Computed values

Q: What does OFR2 give for Ta2AuSi (space group No. 123)?
A: The density of states within about 0.2 eV of the Fermi energy is 0.504 states/eV per atom and the ⟨v_F⟩ is 4.551 10⁵ m/s.

Task: estimate the RPA@r2SCAN result for Pt2Au (space group I4/mmm).
Answer: heat of formation 0.06 eV atom⁻¹

Q: What does HISS give for Cu2GeS3 (space group No. 44) (constrained to the Cu2GeSe3 lattice) (remark: doubtful)?
A: The calculated E_g^dir is 0.586 eV.
When unstrained Cu2GeS3 (Cc) is measured, the band gap is 1.59 eV (exciton photoluminescence).

Q: What does r2SCAN+rVV10 give for Sn3GeSe4 (space group Pm)?
A: The lowest zone-centre optic mode frequency (negative when imaginary) is 34.22 cm-1.

Task: estimate the r2SCAN meta-GGA result for MoSi2-type Au2Al (space group No. 139).
Answer: lowest zone-centre optic mode frequency (negative when imaginary) 86.75 cm-1

Task: estimate the DFT (PBEsol) result for SrRu2S4O2 (space group No. 5).
Answer: atomic volume 18.2 A^3/atom

Q: What does DFT-LDA give for 1T-PtTe2?
A: The density of states within about 0.2 eV of the Fermi energy is 0.428 states/eV per atom and the ⟨v_F⟩ is 6.018 10⁵ m/s.

Task: estimate the BEEF-vdW result for SrMgPdZn (space group No. 160).
Answer: atomic volume 25.3 A^3/atom

Task: estimate the DFT (PBEsol) result for Ag9Li (space group P4/mmm) (on the lattice of Ag9Cu).
Answer: lowest zone-centre optic mode frequency (negative when imaginary) 34.26 cm-1

Task: estimate the PET-OMat-S (machine-learned potential) result for Al3P2As (space group No. 119) (under biaxial strain of +1.5% in the (001) plane) (remark: without LO-TO splitting).
Answer: top zone-centre optical mode 421 cm-1

Task: estimate the r2SCAN meta-GGA result for In3Ga2P3Sb2 (space group No. 160) (under uniaxial strain of +2% in the [1-100] direction).
Answer: average strain perpendicular to the loading direction -0.473 %

Task: estimate the DFT (PBEsol) result for Rh2CuPb (space group No. 225).
Answer: lowest zone-centre optic mode frequency (negative when imaginary) 148.7 cm-1

Task: estimate the HSE12 result for Au2As (space group No. 225).
Answer: atomic volume 20.0 A^3/atom

Task: estimate the r2SCAN meta-GGA result for NbRh2Zn (space group I4/mmm).
Answer: atomic volume 14.6 A^3/atom

Q: What does DFT (PBEsol) give for Sc2InSe (space group R3m)?
A: The unit-cell parameter a is 3.599 Å, the cell length c is 23.33 Å, the mass density is 5.401 g/cc and the avg. NN distance r_NN is 2.739 Å.

Q: What does HSE06 hybrid DFT give for Nb3VCN2 (space group No. 71)?
A: The calculated bandgap energy is 0.00 eV.

Q: What does r2SCAN meta-GGA give for Mg2Rh3In (space group Cmmm)?
A: The lowest zone-centre optic mode frequency (negative when imaginary) is 84.90 cm-1.

Task: estimate the HSE06 hybrid DFT result for r-BN (space group R3m) (-1.5% uniaxial strain along [11-20]).
Answer: calculated E_g^dir 6.143 eV
When BN (hexagonal (h-BN), P63/mmc) is measured, the smallest direct gap is 6.4 eV (film, 300 K, photocurrent spectroscopy).

Q: What does HSE06 hybrid DFT give for Ruddlesden-Popper Ba2SnO4 (space group I4/mmm) (+1% uniaxial strain along [001])?
A: The calculated bandgap energy is 4.39 eV.

Task: estimate the PET-MAD-S 1.6 (machine-learned potential) result for Li3InAl2S6 (space group No. 82).
Answer: lowest zone-centre optic mode frequency (negative when imaginary) 61.81 cm-1

Q: What does r2SCAN meta-GGA give for β-Ga2Se3 (under biaxial strain of +1.6% in the (001) plane)?
A: The total (electronic + ionic) dielectric constant is 10.4.

Q: What does r2SCAN+D3(BJ)-ATM give for CsNa2LaCl6 (space group No. 146)?
A: The lowest zone-centre optic mode frequency (negative when imaginary) is 42.71 cm-1, the average high-frequency dielectric constant is 2.606, the direction-averaged n(0) is 1.614 and the optical birefringence (extraordinary minus ordinary) is -0.015.

Task: estimate the r2SCAN meta-GGA result for PtRh3Cu2Al6 (space group No. 107).
Answer: atomic volume 13.3 A^3/atom

Task: estimate the DFT (PBEsol) result for ScInS2 (space group No. 166).
Answer: elastic stiffness coefficient c33 111.8 GPa, elastic stiffness coefficient c44 28.60 GPa, Voigt-Reuss-Hill Poisson ratio ν_VRH 0.257, isotropic aggregate V_P 4.738 km s⁻¹, isotropic aggregate V_S 2.711 km s⁻¹ and elastic-constant Debye temperature T_D 322.2 K